{"formula": "Cu₂Mg₂O₃", "sg": "P222, #16", "case": "non-spin-polarized", "xc": "DFT (r2SCAN)", "calculated smallest direct band-gap energy E_g,dir [eV]": 0.82}
{"formula": "Fe₃MoO₆", "sg": "Cm, #8", "xc": "r²SCAN+U", "calculated smallest direct band-gap energy E_g,dir [eV]": 1.34}
{"formula": "AlBO3", "sg": "Pbcn", "xc": "hybrid DFT (HSE06)", "calculated smallest direct band-gap energy E_g,dir [eV]": 8.01}
{"formula": "W₄O₁₁I₂", "sg": "C2/c, #15", "xc": "r²SCANh", "calculated smallest direct band-gap energy E_g,dir [eV]": 0.89, "calculated E_g (with SOC) [eV]": 0.76, "mass density [g/cm3]": 6.56, "formation energy with respect to competing phases [meV per atom]": 9}
{"formula": "stannite Cu₂CoGeS₄", "xc": "hybrid DFT (HSE06)", "calculated smallest direct band-gap energy E_g,dir [eV]": 1.92}
{"formula": "LiBe4H5(BH4)4", "sg": "P-4", "xc": "hybrid DFT (HSE06)", "calculated smallest direct band-gap energy E_g,dir [eV]": 6.45, "mass density [g/cm3]": 0.53, "formation energy with respect to competing phases [meV per atom]": 6}
{"formula": "Sc2TiSnO6", "sg": "P-1", "xc": "r²SCAN+rVV10", "calculated smallest direct band-gap energy E_g,dir [eV]": 2.66}
{"formula": "LaYMgO₄", "sg": "P2₁/m, #11", "xc": "DFT (r2SCAN)", "calculated smallest direct band-gap energy E_g,dir [eV]": 4.34}
{"formula": "Rh(NO₂)₃", "sg": "R3, #146", "xc": "hybrid DFT (HSE06)", "calculated smallest direct band-gap energy E_g,dir [eV]": 3.83}
{"formula": "AgGeAsO₆", "sg": "P312, #149", "xc": "hybrid DFT (HSE06)", "calculated smallest direct band-gap energy E_g,dir [eV]": 1.71}
{"formula": "Hg₂ZnSe₂Br₂", "sg": "C2, #5", "xc": "hybrid DFT (HSE06)", "calculated smallest direct band-gap energy E_g,dir [eV]": 2.25, "calculated E_g (with SOC) [eV]": 2.22}
{"formula": "MgZn₃S₄", "sg": "P4̄3m, #215", "xc": "hybrid DFT (HSE06)", "calculated smallest direct band-gap energy E_g,dir [eV]": 3.57, "experimental value": "Zn0.75Mg0.25S (alloy, P63mc): band gap 3.95 eV (film, 300 K, optical transmission)"}
{"formula": "Tb₂Ti₂O₇", "sg": "C2/m, #12", "xc": "B3LYP", "remark": "4f levels left out", "calculated smallest direct band-gap energy E_g,dir [eV]": 5.99}
{"formula": "Sr₅Fe₃F₁₉", "sg": "Cc, #9", "xc": "r²SCAN+U", "calculated smallest direct band-gap energy E_g,dir [eV]": 3.53}
{"formula": "Cr₂ZrSe₅", "sg": "Cmc2₁, #36", "xc": "r²SCAN+rVV10", "calculated smallest direct band-gap energy E_g,dir [eV]": 0.30}
{"formula": "Na3LaOs2Si2O12", "sg": "C2", "xc": "hybrid DFT (HSE06)", "calculated smallest direct band-gap energy E_g,dir [eV]": 2.42, "mass density [g/cm3]": 6.10, "formation energy with respect to competing phases [meV per atom]": 126}
{"formula": "Fe₂Si₃", "sg": "P4̄c2, #116", "xc": "DFT (r2SCAN)", "calculated smallest direct band-gap energy E_g,dir [eV]": 0.38}
{"formula": "Sr₃Ca₃Al₄Te₂O₁₈", "sg": "P321, #150", "xc": "hybrid DFT (HSE06)", "calculated smallest direct band-gap energy E_g,dir [eV]": 3.85, "calculated E_g (with SOC) [eV]": 3.80}
{"formula": "NaLi₃Sr₂S₄", "sg": "P4/nmm, #129", "xc": "hybrid DFT (HSE06)", "calculated smallest direct band-gap energy E_g,dir [eV]": 3.54}
{"formula": "rucklidgeite (PbBi₂Te₄)", "xc": "r²SCAN+rVV10", "calculated smallest direct band-gap energy E_g,dir [eV]": 0.78}
{"formula": "MnWO₃(SeO₄)", "sg": "P2₁/c, #14", "xc": "HSE06+D3", "calculated smallest direct band-gap energy E_g,dir [eV]": 2.16, "mass density [g/cm3]": 5.61}
{"formula": "BaLaSbO₅", "sg": "P2₁/c, #14", "xc": "DFT (r2SCAN)", "calculated smallest direct band-gap energy E_g,dir [eV]": 4.05}
{"formula": "ScAl₃C₃", "sg": "P6₃/mmc, #194", "xc": "hybrid DFT (HSE06)", "calculated smallest direct band-gap energy E_g,dir [eV]": 2.30}
{"formula": "Sr₂CrRuO₆", "sg": "R3̄, #148", "xc": "DFT (r2SCAN)", "calculated smallest direct band-gap energy E_g,dir [eV]": 0.88}
{"formula": "HgCd₄Te₅", "sg": "R3m, #160", "xc": "hybrid DFT (HSE06)", "calculated smallest direct band-gap energy E_g,dir [eV]": 1.03, "calculated E_g (with SOC) [eV]": 0.73, "experimental value": "HgCd4Te5 (alloy, F-43m): band gap 1.05 eV (300 K, optical transmission)"}
{"formula": "Zn₂InAsN₄", "sg": "Pmn2₁, #31", "xc": "hybrid DFT (HSE06)", "calculated smallest direct band-gap energy E_g,dir [eV]": 2.28}
{"formula": "V₂O₅", "sg": "Pnma, #62", "xc": "r²SCAN+U+rVV10", "calculated smallest direct band-gap energy E_g,dir [eV]": 2.57, "experimental value": "V2O5 (Pmmn): smallest direct gap 2.3 eV (powder, diffuse reflectance)"}
{"formula": "CsMoO₃F", "sg": "I4̄2m, #121", "xc": "hybrid DFT (HSE06)", "calculated smallest direct band-gap energy E_g,dir [eV]": 2.88}
{"formula": "Be4As2S", "sg": "P42/nmc", "xc": "hybrid DFT (HSE06)", "calculated smallest direct band-gap energy E_g,dir [eV]": 1.23}
{"formula": "Na₃Li₂Fe₃Zr₂Ti₂O₁₅", "sg": "P321, #150", "xc": "hybrid DFT (HSE06)", "calculated smallest direct band-gap energy E_g,dir [eV]": 3.21, "mass density [g/cm3]": 4.22, "formation energy with respect to competing phases [meV per atom]": 78}
{"formula": "Y₃NiBS₇", "sg": "P6₃, #173", "xc": "hybrid DFT (HSE06)", "calculated smallest direct band-gap energy E_g,dir [eV]": 2.84}
{"formula": "Ni₇Mn₈O₂₄", "sg": "P3, #143", "xc": "hybrid DFT (HSE06)", "calculated smallest direct band-gap energy E_g,dir [eV]": 2.38, "mass density [g/cm3]": 5.70, "formation energy with respect to competing phases [meV per atom]": 56}